Simulation summary

## magnesium tin nitride (MgSnN2) in R3m
r²SCAN results
V/N: 14.1 Å³/atom

## Ga2NP in P-4m2
RPBE results
V/N: 16.7 Å³/atom

## LiIn intermetallic in R-3m
optB88-vdW results
V/N: 22.1 Å³/atom
experimental value: LiIn (Fd-3m): volume 19.53 Å³/atom (diffraction)

## GeSc2Se2Te2 in I-4m2
SevenNet-0 (machine-learned potential) results
V/N: 26.6 Å³/atom

## Cu3AsS4 in Pmn21, +1.5% biaxial strain in the (001) plane
PET-MAD-S 1.6 (machine-learned potential) results
V/N: 18.5 Å³/atom
experimental value: unstrained Cu3AsS4 (Pmn21): volume 18.27 Å³/atom (diffraction)

## RuIr in P-6m2, -1% biaxial strain in the (0001) plane
r2SCAN+rVV10 results
V/N: 13.6 Å³/atom

## antiperovskite Ca3PbO in Pm-3m, under 3 GPa pressure
PET-OMAD-S (machine-learned potential) results
V/N: 21.0 Å³/atom
experimental value: Ca3PbO (Pm-3m) at ambient pressure: volume 22.77 Å³/atom (diffraction)

## Cs2Au2Br5I in Fmm2
PET-MAD-S 1.6 (machine-learned potential) results
V/N: 35.8 Å³/atom

## copper indium gallium oxide (Cu4InGa3O8) in P-3m1
SevenNet-l3i5 (machine-learned potential) results
V/N: 12.1 Å³/atom

## Zr2PbSi in Pmn21
GGA-PBE results
V/N: 21.5 Å³/atom

## TaNb2WC4 in R3m
PET-OMAD-S (machine-learned potential) results
V/N: 10.8 Å³/atom

## GeC in R-3m, under 1.5 GPa pressure
DFT-LDA results
V/N: 14.5 Å³/atom